{"formula": "KZnInCl₄", "sg": "Pnma", "xc": "r²SCAN+rVV10", "volume per atom [A^3/atom]": 28}
{"formula": "LiUO₂(BO₃)", "sg": "P1", "xc": "r²SCAN+rVV10", "lowest optic-mode frequency ω_opt,min [cm^-1]": 149, "highest zone-centre vibrational frequency including the LO shift [cm^-1]": 1445, "total width of the hyperbolic bands [cm^-1]": 592, "lowest IR-active phonon frequency [cm^-1]": 181}
{"formula": "BaB2O3F2", "sg": "P31m", "xc": "r2SCAN meta-GGA", "density [g/cc]": 4.67, "cohesive energy per atom [eV atom⁻¹]": 6.28}
{"formula": "Ca2SbO3(OH)3", "sg": "P63cm", "xc": "r2SCAN meta-GGA", "remark": "without LO-TO splitting", "maximum zone-center phonon frequency (no LO-TO splitting) [cm^-1]": 2996}
{"formula": "Ti₂TcB₂", "sg": "Immm", "xc": "r2SCAN meta-GGA", "heat of formation [eV atom⁻¹]": -0.8}
{"formula": "K₂ZnI₄", "sg": "P2₁", "xc": "r²SCAN+rVV10", "orientation-averaged dn/dp [10⁻³ per GPa]": 58.80, "maximum stress-optic coefficient [per TPa]": 17.38, "largest longitudinal-mode acousto-optic figure of merit [10⁻¹⁵ s³/kg]": 74.3, "max. Brillouin FOM (n⁷p²/ρv) [10⁻⁹ m² s/kg]": 454.3}
{"formula": "Ru2HfAl", "sg": "Fm-3m", "xc": "anisotropic Eliashberg theory in PBEsol", "superconducting critical temperature T_c (anisotropic Migdal–Eliashberg) [K]": 0.5}
{"formula": "NaLiBeF₄", "sg": "Pnma", "xc": "r2SCAN meta-GGA", "volume per atom [A^3/atom]": 11}
{"formula": "Zr₂N", "sg": "P4₂/mnm", "xc": "GGA-PBEsol", "resistivity of a square wire of width 8 nm at 300 K [micro-ohm cm]": 21.5}
{"formula": "SnSe₂", "sg": "Pmc2₁", "xc": "HSE06+D3", "heat of formation [eV atom⁻¹]": -0.3, "experimental value": "SnSe2 (P-3m1): formation enthalpy -120 kJ/mol (298 K, thermochemical tables)"}
{"formula": "PaRh₆As₄", "sg": "P6̄m2", "xc": "GGA-PBE", "density [g/cc]": 10.84, "energy above the lowest-energy combination of other phases [meV atom⁻¹]": 37, "cohesive energy per atom [eV atom⁻¹]": 5.43, "N(E_F) [per eV per atom]": 0.79}
{"formula": "nitronium nitrate (N₂O₅)", "xc": "r²SCAN+rVV10", "calculated band gap [eV]": 1.6}